First-principles data

Within DFT-r2SCAN, Co$_7$Ge$_6$Hf$_4$ (Im$\bar{3}$m, #229) is found to have a mean atomic volume of 14 Å³ per atom. In experiments on PbHfO3 (Pbam) at ambient pressure, the volume is 13.97 Å³/atom (diffraction). cubic lead hafnate (Pm$\bar{3}$m, #221) (external pressure of 16 GPa) was studied in DFT-PBEsol, where its mean atomic volume equals 13 Å³ per atom. Within DFT-PBEsol, C$_2$SiTa (P3m1, #156) (+1.2% equibiaxial strain in (0001)) is found to have a mean atomic volume of 12 Å³ per atom. Measurements on unstrained CdGa2Se4 (I-4) find a volume of 25.28 Å³/atom (diffraction). Within DFT-r2SCAN, defect chalcopyrite CdGa2Se4 (I-4) (-2% biaxial strain in the (001) plane) is found to have a mean atomic volume of 26 Å³ per atom. In experiments on Si2N2O (Cmc21), the volume is 11.82 Å³/atom (diffraction). Si$_2$N$_2$O (disilicon dinitride oxide) (Cmc2$_1$, #36) was studied in PET-OMat-S (machine-learned potential), where its mean atomic volume equals 12 Å³ per atom. ordered ZnS$_{0.8}$Se$_{0.2}$ (R3m, #160) (external pressure of 12 GPa) was studied in PET-OMat-S (machine-learned potential), where its mean atomic volume equals 18 Å³ per atom. Within PBE+D3(BJ), Ga$_3$In$_3$S$_2$Se$_4$ (Cm, #8) (-0.75% equibiaxial strain in (001)) is found to have a mean atomic volume of 25 Å³ per atom. As measured, LaNi2 (Fd-3m) has a volume of 16.56 Å³/atom (diffraction). C15 LaNi$_2$ was studied in DFT-r2SCAN, where its mean atomic volume equals 16 Å³ per atom.